Calculated properties

## Ba7Sr in Fm-3m
PBEsol results
formation energy per atom: 0.02 eV/atom

## LiBGeO4 in I-4, no. 82
WC results
remark: doubtful: it includes the strain energy of another functional's geometry
formation energy per atom: -2.14 eV/atom

## WRuSi in F-43m, no. 216
LDA results
formation energy per atom: -0.17 eV/atom

## B2AsBi in P-4m2
SCAN results
formation energy per atom: 0.50 eV/atom

## K2O6BrCl in R3m, no. 160
LDA results
formation energy per atom: -0.89 eV/atom

## AlMoC2 in P-6m2, no. 187
r²SCAN results
formation energy per atom: 0.08 eV/atom

## wurtzite BeO in P63mc, no. 186
PBE+D3(BJ) results
formation energy per atom: -2.79 eV/atom
measured: formation enthalpy = -145.4 kcal/mol (α, 298 K)

## Rb4Cl3F in Pm-3m, no. 221
PBEsol+D3 results
formation energy per atom: -2.38 eV/atom

## CdZnSSe in P3m1
MACE-MPA-0+D3(BJ) (machine-learned potential) results
formation energy per atom: -0.69 eV/atom

## Hf2TiNbN4 in I-4m2, no. 119
PBEsol results
formation energy per atom: -1.70 eV/atom

## K2NiF4-type Cs2CdCl4 in I4/mmm, no. 139
rSCAN results
remark: doubtful: it includes the strain energy of another functional's geometry
formation energy per atom: -1.91 eV/atom
measured: formation enthalpy = -1326 kJ/mol, or -1.963 eV/atom (powder, 298.1 K, solution calorimetry)

## MgO in Fm-3m
PBE+D3 results
formation energy per atom: -2.79 eV/atom
measured: formation enthalpy = -143.84 kcal/mol (periclase)